Calculated properties

BaMgAu in P4/nmm was studied in HISS (remark: doubtful: it relaxed to a cell whose proportions differ from the given one's by over 8%), where its lowest ω_opt(Γ) (< 0 if imaginary) equals 45.88 cm⁻¹.

Within HSE06, Au4Si in I-42m is found to have a V/N of 18.0 Å³/atom.

InTe in Fm-3m (-1% uniaxial strain along [111]) was studied in PBEsol, where its N(E) within ~0.2 eV of E_F equals 0.459 states/eV per atom, its average Fermi velocity equals 10.13 10⁵ m/s, its energy difference ΔE with respect to the unstrained lattice equals 0.364 meV/atom and its longitudinal stress in uniaxial tension (+) or compression (−) equals -0.385 GPa.

Sc2InAlN4 in Cmmm was studied in PET-OMAD-S (machine-learned potential), where its Hill-averaged shear modulus G_H equals 132.6 GPa, its Young's modulus (Voigt–Reuss–Hill average) equals 326.5 GPa, its Poisson's ratio (Hill) equals 0.231, its longitudinal sound velocity v_l (polycrystalline) equals 8.295 km s⁻¹, its S-wave velocity of the polycrystalline material equals 4.904 km s⁻¹ and its Debye temperature derived from elastic moduli equals 731.0 K.

Within PBEsol, Ca2 N1 Sb1 Sr1 in P4/mmm is found to have a V/N of 23.8 Å³/atom.

In experiments on Bi2OS2 (P4/nmm), the optical gap is 0.99 eV (from a Tauc plot that assumes a direct transition, at an unstated temperature, by diffuse reflectance, on a powder). Bi2OS2 in P4/nmm (-1.5% biaxial strain in the (110) plane) was studied in HSE06+D3, where its calculated band-gap energy equals 1.16 eV.

Within SevenNet-l3i5 (machine-learned potential), Y₂S (yttrium sulfide) in P6₃mc is found to have a heat of formation of -1.31 eV/atom.

B11 TiAg in P4/nmm (+2.4% uniaxial strain along [110]) was studied in PBEsol (remark: without LO-TO splitting), where its ω_max(Γ) equals 301 cm⁻¹.